formula, symmetry, case, experimental value, functional, remark, result
tetragonal LaPd2Al2, P4/nmm, -, -, PET-OMAD-S (machine-learned potential), -, energy of formation -0.83 eV per atom
orthorhombic TiNiSi2 (100) surface, Pmn2_1, 7.6 Å film, -, GGA-PBEsol, -, surface energy 1.63 J/m²
wurtzite gallium(III) phosphide, P6_3mc, -, "GaP (P63mc): a = 3.842, c = 6.335 Å (nanostructure, synchrotron X-ray diffraction)", GGA-PBE, -, lattice constant a 3.883 Å; lattice constant c 6.391 Å
tetragonal Al2Cd (100) surface, I4/mmm, 6.1 Å film, -, GGA-PBEsol, -, density of states within about 0.2 eV of the Fermi level 0.466 states/eV per atom
tetragonal Fe2Ni, I4/mmm, -, -, GGA-PBEsol, -, density of states within about 0.2 eV of the Fermi level 0.818 states/eV per atom; mean Fermi velocity 3.590 10⁵ m/s; spin polarisation near the Fermi level -32.14 %; largest spin moment on one atom 2.528 μB
WMo2Si6, C222, "(001) surface, 6.6 Å film", -, GGA-PBEsol, -, work function 4.31 eV
tetragonal cadmium aluminum oxide, I4_1/amd, "copper replacing cadmium, 1 in 4", -, GGA-PBE, -, substitution energy 1.43 eV
calcium dibromide, -, "(001)-oriented slab, about 11 Å thick, with Sr for the outermost Ca", -, GGA-PBE, -, electron affinity 1.93 eV
triclinic HfTiZr2O8, P-1, -, -, SevenNet-0 (machine-learned potential), doubtful: the cell and its end members may not have kept one structure, energy of mixing from HfZrO4 and TiZrO4 in the P21/c structure 6.321 meV/atom
trigonal B3AlN4 (11-20) surface, P3m1, 4.0 Å film, -, DFT-LDA, doubtful: it includes the strain energy of another functional's geometry, surface energy 2.23 J/m²
CdZnSe2, Cm, -, -, PET-OMAD-S+D3(BJ) (machine-learned potential), -, energy of formation -0.52 eV per atom
zinc-blende ZnSe, F-43m, -, volume = 22.76 Å³/atom (diffraction), PET-MAD-S 1.6 (machine-learned potential), -, volume 22.7 Å³ per atom
hexagonal ordered FeSe0.5Te0.5, P-6m2, -, -, GGA-PBE, -, lattice constant a 4.027 Å; lattice constant c 5.098 Å; density 7.381 g/cm³; mean distance to the nearest neighbour 2.518 Å; shortest distance between two atoms 2.383 Å
monoclinic ordered SnS1.5Se0.5, Cm, "ultrathin sheet, 2 layers", -, DFT-LDA, -, hole mass (harmonic mean over directions) 0.451 m_e
gallium(III) arsenide, -, "neutral native gallium interstitial, 32-atom cell", -, r²SCAN, -, theoretical gap between filled and empty levels 0.000 eV
monoclinic Ga2Al2GeO8 (001) surface, C2/m, 22.9 Å film, -, DFT-LDA, -, electron affinity 5.65 eV
permingeatite (Cu3SbSe4), -, "zinc replacing copper (site 1 of 2), 1 in 12", -, GGA-PBEsol, -, lattice constant a 5.653 Å; lattice constant c 11.24 Å; mean distance from the doped site to its 4 nearest neighbours 2.455 Å; change in volume per atom 1.113 %
ordered PtGe0.5Si0.5, -, "(001)-oriented slab, about 7 Å thick (on the ordered crystal's own axes), with Pb for the outermost Ge", -, r2SCAN+rVV10, -, density of states within about 0.2 eV of the Fermi level 0.359 states/eV per atom
Li2CaSiO4, I-42m, "(100) surface, 12.6 Å film", -, MACE-MPA-0 (machine-learned potential), -, surface energy 1.04 J/m²
face-centered tetragonal indium metal, -, -, volume = 25.49 Å³/atom (diffraction), PET-OMAD-S (machine-learned potential), doubtful, volume 25.6 Å³ per atom
trigonal Zn3S2Se (11-20) surface, P3m1, 7.7 Å film, -, GGA-PBEsol, -, ionization potential 5.92 eV
rhombohedral tantalum(IV) sulfide, R-3m, -, TaS2 (Fmm2): volume = 35.06 Å³/atom (diffraction), rev-vdW-DF2, -, volume 19.4 Å³ per atom
Sc2InAlO6, R3, "Si substituting for Al, 1 in 4", -, r2SCAN+rVV10, doubtful: it includes the strain energy of another functional's geometry, substitution energy 3.48 eV
cristobalite-type germanium oxide, P4_12_12, -, GeO2 (P42/mnm): volume = 9.26 Å³/atom (diffraction), MACE-MPA-0 (machine-learned potential), -, volume 16.1 Å³ per atom